At the DFT (PBEsol) level, Mg2MnWO6 (space group P21/c) (spins ferromagnetic) shows a volume of 10.4 Å³ per atom.
According to DFT (PBEsol), La2Ni4InSi3 (space group P-4m2) has a reflectance at 589 nm of 51.79 %, a refractive index at 589 nm of 2.562, an extinction coefficient at 589 nm of 2.927, a refractive index at 193 nm of 1.858 and an extinction coefficient at 193 nm of 2.136.
According to rev-vdW-DF2, TaW2S4Se2 (space group Cm) (+2.25% shear strain between [100] and [010]) has a computed band gap of 0.00 eV.
According to BEEF-vdW, Y2VCo2 (space group Immm) has a volume of 18.4 Å³ per atom.
According to MACE-MPA-0 (machine-learned potential), 4H-GeC (space group P63mc) (-4.5% uniaxial strain along [0001]) has an energy relative to the unstrained cell of 28.75 meV/atom and a uniaxial stress, positive in tension of -16.76 GPa.
At the DFT (PBEsol) level, AlB2-type WB2 shows a volume of 8.7 Å³ per atom. In experiments on it, the volume is 8.03 Å³/atom (diffraction).
At the r2SCAN meta-GGA level, Fe4Pt6CoNi (space group P4/mmm) (at 6 GPa) shows a volume of 13.3 Å³ per atom.
At the DFT (PBEsol) level, MgAl2GeO6 (space group R-3) (remark: without LO-TO splitting) shows a top optical phonon of 682 cm⁻¹.
According to HSE06 hybrid DFT, CaCu2Al (space group R-3m) has an elastic constant C13 of 16.92 GPa, an elastic constant C33 of 77.52 GPa, an elastic constant C44 of 17.55 GPa, a Poisson's ratio (Hill average) of 0.254, a longitudinal speed of sound in a polycrystal of 4.917 km/s and a transverse speed of sound in a polycrystal of 2.823 km/s.
At the HSE06+BSE level, RbCdCl2Br (space group P4/mmm) (+2% uniaxial strain along [001]) shows a refractive index at 589 nm with excitons of 2.029.
At the r2SCAN meta-GGA level, TaNbAu8Ag2 (space group P4/mmm) (+0.75% uniaxial strain along [001]) shows a lattice constant a of 2.906 Å, a lattice constant c of 24.84 Å, a density of 16.35 g/cm³, a mean distance to the nearest neighbour of 2.889 Å, a shortest distance from Ta to its first shell of neighbours of 2.866 Å and a longest distance from Ta to its first shell of neighbours of 2.906 Å.
At the r2SCAN meta-GGA level, a 2D sheet of Bi2O2ClBr (+1% biaxial strain in its plane) shows an energy relative to the unstrained cell of 1.772 meV/atom and a mean in-plane stress, positive in tension of 1.299 N/m.
At the HSE06 hybrid DFT level, Mg6Pd2AlGa (space group Pmm2) (-1% uniaxial strain along [010]) shows a volume of 19.1 Å³ per atom.
At the r2SCAN meta-GGA level, AlVO3 (space group C2/m) (spins up-up-down) shows a computed band gap of 0.46 eV.
At the r2SCAN meta-GGA level, La3Ru2Al3 (space group C2/m) shows a mean distance from the Al site to its first shell of neighbours of 3.168 Å.
According to HSE03, BaMg2P2O8 (space group P-3) (-2% biaxial strain in the (0001) plane) has a computed smallest direct gap of 6.496 eV.
According to LAK, Sn2Cu5S7 (space group C2) (+2.4% biaxial strain in the (100) plane) has a density of states within about 0.4 eV of the Fermi level of 0.417 states/eV per atom.
At the rMS-RPBEl level, YReNi4 (space group F-43m) (on the lattice of YMnNi4) shows a net moment of 0.66 μB per atom.
At the PET-OMat-S (machine-learned potential) level, Tm2PdPtP2 (space group P-4m2) shows a bulk modulus of 103 GPa.
According to r2SCAN meta-GGA, LaPt4CuGa2 (space group C2/m) has an energy of formation of -0.79 eV per atom.
According to r2SCANh, KInBiH (space group P3m1) has a computed smallest direct gap of 0.770 eV.
At the DFT (PBEsol) level, Sc9Al3O2 (space group P-3m1) (remark: doubtful: the average over energy may be far from the value at the Fermi level itself, and can even change the other way) shows a density of states within about 0.4 eV of the Fermi level of 0.845 states/eV per atom.
According to r2SCAN+D3(BJ), Ti8Rh (space group I4/mmm) has a density of states within about 0.2 eV of the Fermi level of 1.636 states/eV per atom.
At the r2SCAN+D3(BJ) level, Ag2CdSiS2Se2 (space group C2) (+1.6% uniaxial strain along [010], other dimensions held) shows a hole mass (harmonic mean over directions) of 1.079 m_e.